crystal  symmetry  system  method  remark  result  lab value
Cr1 Ru1 V6  #65  P = 5 GPa  MS2  -  electronic DOS in a window of about ±0.2 eV centered on the Fermi energy 1.046 states/eV per atom  -
Pt3 Se6 Ta1 Te2  #156  -  rev-vdW-DF2  -  heat of formation -0.41 eV atom⁻¹  -
WCo3  R-3m  -  DFT-PBEsol  -  electronic DOS in a window of about ±0.4 eV centered on the Fermi energy 0.835 states/eV per atom; spin polarisation near the Fermi level -5.31 %; highest spin magnetic moment among all atomic sites 0.268 Bohr magnetons  -
Ca2 Hf1 Se4  #139  -  SCAN+rVV10  -  calculated lowest direct bandgap 0.631 eV  -
C<sub>8</sub>H<sub>4</sub>Cr<sub>2</sub>Se<sub>8</sub>P<sub>2</sub>  #64  -  rVV10  -  cell volume per atom 22.1 Å^3/atom  -
Co3 Ni1 Pt1  #160  -  DFT (LDA)  doubtful: it includes the strain energy of another functional's geometry  heat of formation 0.09 eV atom⁻¹  -
Nb2 Se1  #129  +2% (001) biaxial strain, out-of-plane dimension fixed  SOGGA  -  electronic DOS in a window of about ±0.2 eV centered on the Fermi energy 0.623 states/eV per atom  -
Ir1 Pt1 Ti6  #200  -  SevenNet-l3i5 (machine-learned potential)  without LO-TO splitting  top zone-centre optical mode 309 cm^-1  -
WGeO4  Pnna  -1% biaxial strain in the (001) plane  DFT-PBEsol  doubtful: the cell may not be fully relaxed  electron effective mass m* 2.25 m₀  -
Nb3B4  Immm  +2.4% uniaxial strain along [100]  DFT (r2SCAN)  -  longest center-to-vertex distance in the B coordination polyhedron 1.877 Å; average transverse strain -0.490 %  -
As2 In3 P1  #123  -  DFT-PBEsol  doubtful: the cell's symmetry or starting geometry may have kept it from a lower structure  wavenumber of the lowest-lying optical phonon at the Brillouin zone centre (negative if imaginary) -136.7 cm^-1  -
Ni3 Rh4  #8  P = 2.5 GPa  DFT (r2SCAN)  -  lattice parameter a 8.285 Å; b-axis lattice constant 3.663 Å; lattice parameter c 5.810 Å; density 11.18 g/cm3; average nearest-neighbor distance 2.552 Å; distance from nickel to the closest atom in its first coordination shell 2.528 Å  -
Ir1 Y3  #63  P = 2 GPa  PET-MAD-S 1.6 (machine-learned potential)  -  cell volume per atom 26.2 Å^3/atom  -
Cu2 Ge1 S4 Zn1  #40  biaxial ε<sub>∥</sub> = +1.5%, (100) plane  OFR2  -  calculated E<sub>g</sub> 0.00 eV  unstrained Cu2 Ge1 S4 Zn1 (wurtz-stannite, Pmn21): band gap 2.02 eV (300 K, indirect, average or recommended value)
As1 Bi1 La2  #166  -  PET-OMAD-S (machine-learned potential)  -  cell volume per atom 32.3 Å^3/atom  -
Al4 As2 Ga1 In1 P4  #8  +1.5% uniaxial deformation along [001]  hybrid DFT (HSE06)  -  calculated E<sub>g</sub> 2.09 eV  -
Hf1 In1 Pd2  #123  +1.6% (001) biaxial strain, out-of-plane dimension fixed  r2SCAN+SOC  -  calculated E<sub>g</sub> 0.00 eV  unstrained Hf1 In1 Pd2 (Heusler, Fm-3m): band gap 0 eV (a metal, no gap)
Ru3 V2 Y1  #123  -  PBEsol+DMFT  -  calculated E<sub>g</sub> 0.00 eV  -
As1 Cd1 O1 Y1  #129  -  hybrid DFT (HSE06)  -  electron effective mass m* 0.18 m₀  -
CaTiCl5  C2/c  -  vdW-DF2  doubtful: it includes the strain energy of another functional's geometry  heat of formation -2.36 eV atom⁻¹  -
CaZn3O4  P1  P1 order with 42% unlike pairs  hybrid DFT (HSE06)  doubtful: a label or description may not fit the structure that was computed  calculated E<sub>g</sub> 3.02 eV  -
HfZrPt12In2  I4/mmm  -  DFT (r2SCAN)  -  bulk elastic modulus 229 GPa  -
Hg1 Mg1 S3 Zn1  #156  -  DFT-PBEsol  -  calculated E<sub>g</sub> 0.89 eV  -
Ga2 Mg3 N8 P2 Zn1  #1  -  DFT (r2SCAN)  -  heat of formation -0.88 eV atom⁻¹  -
Au1 Ir3 Y4  #123  -  BLYP  -  calculated E<sub>g</sub> 0.00 eV  -
Se  #221  -  vdW-DF2  -  cell volume per atom 25.7 Å^3/atom  Se (P21/c): volume 28.47 Å³/atom (173 K, diffraction)
Mn2Co3Si  Cmmm  -3% biaxial strain in the (001) plane  DFT-PBEsol  -  longest center-to-vertex distance in the Mn coordination polyhedron 2.883 Å; strain perpendicular to the (001) plane 3.657 %  -
Ge2 In3 Nb1 O14 Sr3  #150  -  hybrid DFT (HSE06)  -  heat of formation -2.31 eV atom⁻¹  -
Bi2 O6 U1  #164  biaxial ε<sub>∥</sub> = +3%, (0001) plane  PBEsol+SOC  -  electron effective mass m* 8.72 m₀  -
Au1 Ba1 O2  #65  -  hybrid DFT (HSE06)  doubtful: it includes the strain energy of another functional's geometry  heat of formation -1.34 eV atom⁻¹  -
C<sub>4</sub>H<sub>8</sub>N<sub>10</sub>O<sub>8</sub>  #2  -  SevenNet-0+D3(BJ) (machine-learned potential)  -  cell volume per atom 9.9 Å^3/atom  volume 9.79 Å³/atom (296 K, diffraction)
As1 H1 Na1 Sc1  #186  -  DFT-PBEsol  -  electron effective mass m* 0.95 m₀  -